First-principles data

orthorhombic TaVNb2As2P2 (Pmn21, #31) ((2+2) SL) was studied in PET-OMAD-S (machine-learned potential), where its enthalpy of formation equals -0.84 eV per atom.
Within PBE, LaPtSi (I41md) is found to have an enthalpy of formation of -1.15 eV per atom.
Ni2GeAl (P4/mmm) was studied in MACE-MPA-0 (machine-learned potential) (remark: doubtful: it relaxed to a cell whose proportions differ from the given one's by over 8%), where its enthalpy of formation equals -0.37 eV per atom.
monoclinic MgZnSn2Se4 (Pm, #6) ((2+2) SL) was studied in PBEsol, where its hole effective mass (harmonic mean over directions) equals 0.488 mₑ.
monoclinic ordered ZnTe0.5S0.5 (Cm, #8) was studied in r2SCAN, where its enthalpy of formation equals -0.70 eV per atom.
Within PET-OMAD-S (machine-learned potential), tetragonal ordered Mo0.5W0.5Si2 (P4/mmm, #123) ((1+1) SL) is found to have an enthalpy of formation of -0.52 eV per atom.
Within LDA, a 2D sheet of molybdenum disulfide (bilayer, 180° twist, S on top of S) is found to have an E_vac − E_CBM of 4.36 eV.
A 2D sheet of gallium selenide (2L, θ = 180°, Se atop Ga) was studied in LAK, where its E_vac − E_CBM equals 3.54 eV.
hexagonal CsSnP (P63mc, #186) was studied in PBEsol, where its enthalpy of formation equals -0.36 eV per atom.
Within rVV10, hexagonal WMoSe2S2 (P-6m2, #187) ((2+2) SL) is found to have a C33 of 56.33 GPa, a C44 of 14.09 GPa, an ω_max(Γ) of the simulation cell of 403.2 cm⁻¹ and a ν (Hill average) of 0.237.
Within SCAN, tetragonal tantalum nitride (I41md, #109) is found to have an electron effective mass m* of 0.46 mₑ.
Within r2SCAN, a 2D sheet of cobalt chloride (two monolayers stacked with a 180° twist, chlorine above deeper-lying chlorine) is found to have a net magnetic moment μ of 1.00 μB per atom.
A sheet of PtSSe (two layers, parallel, Se over Se) was studied in PBE (remark: doubtful), where its E_vac − E_CBM equals 5.36 eV.
Within PBE+D3(BJ), monoclinic hafnium tetrachloride (P2/c, #13) is found to have an electron effective mass m* of 2.65 mₑ.
tetragonal AlInGa2Sb4 (P-4m2, #115) ((2+2) SL) was studied in revPBE+D3(BJ) (remark: doubtful: it includes the strain energy of another functional's geometry), where its enthalpy of formation equals -0.03 eV per atom.
tetragonal In2NAs (P-4m2, #115) was studied in PBEsol, where its enthalpy of formation equals 0.09 eV per atom.
monoclinic Hf4CN3 (C2/m, #12) was studied in PBEsol, where its enthalpy of formation equals -1.79 eV per atom.
Within PBE+D3(BJ), a 2D sheet of bismuth telluride (2L, parallel orientation, Te eclipsing Te) is found to have an E_vac − E_CBM of 4.31 eV.
Sn2Ge2Se2TeS (Pm) (2 + 2 superlattice) was studied in HSE06@PBE, where its calculated electronic band gap equals 0.76 eV.
monoclinic IrPtNi2GeSi3 (Pm, #6) ((2+2) SL) was studied in PBE, where its N(E) within ~0.4 eV of E_F equals 0.268 states/eV per atom.
Within PET-OMat-S (machine-learned potential), orthorhombic CsSnIClBr (Pmmm, #47) ((3+3) SL) is found to have an enthalpy of formation of -1.34 eV per atom.
Within PBEsol, rhombohedral LaYCF (R-3m, #166) ((2+2) SL) is found to have an atomic volume of 17.3 A^3/atom.
rhombohedral Pb2CGe (R3m, #160) was studied in PBEsol, where its atomic volume equals 24.6 A^3/atom.
monoclinic Zn4TeSeS2 (Cm, #8) ((1+1) SL) was studied in Stillinger-Weber (force field), where its Hill shear modulus equals 35.39 GPa, its aggregate Young's modulus Y (VRH) equals 93.31 GPa, its ω_max(Γ) of the simulation cell equals 431.4 cm⁻¹, its ν (Hill average) equals 0.318, its polycrystalline longitudinal elastic wave velocity v_l equals 5.247 km s⁻¹ and its polycrystalline transverse sound velocity equals 2.709 km s⁻¹.
Within MACE-MPA-0 (machine-learned potential), 2H-copper aluminum oxide (P63/mmc, #194) is found to have an atomic volume of 10.3 A^3/atom. Experimentally, it has a volume of 9.99 Å³/atom (diffraction).
Within GW (G0W0 from PBE), CuAu-ordered GaAs0.5P0.5 ((1+1) SL) is found to have a calculated electronic band gap of 1.73 eV. Measurements on GaAs0.5P0.5 (alloy, F-43m) find a band gap of 2.05 eV.
Within r2SCAN, hexagonal Y2Nb2N4SeS (P-6m2, #187) ((1+1) SL) (remark: doubtful: it includes the strain energy of another functional's geometry) is found to have an enthalpy of formation of -1.58 eV per atom.
Within SevenNet-0 (machine-learned potential), monoclinic FeCuNi2 (P2/m, #10) is found to have a bulk elastic modulus of 176 GPa.
A sheet of PtSe2 (two layers, turned 180°, Se over a deeper Se) was studied in LDA, where its bilayer E_bind per unit area equals 0.275 J m⁻².
monoclinic lithium magnesium germanate (C2/m, #12) was studied in PBEsol, where its enthalpy of formation equals -2.21 eV per atom.
Within PBE, monoclinic MgZnCd2Se4 (Pc, #7) ((2+2) SL) is found to have a density of 4.760 g/cm^3, a mean nearest-neighbour (NN) spacing of 2.565 angstrom, a lattice constant a of 6.978 angstrom, a lattice constant b of 8.541 angstrom, a unit-cell parameter c of 7.379 angstrom and a ∠(a, c) of the conventional cell of 90.01 degrees.
Within RPBE, rhombohedral bismuth scandate (R3c, #161) is found to have a calculated electronic band gap of 3.18 eV.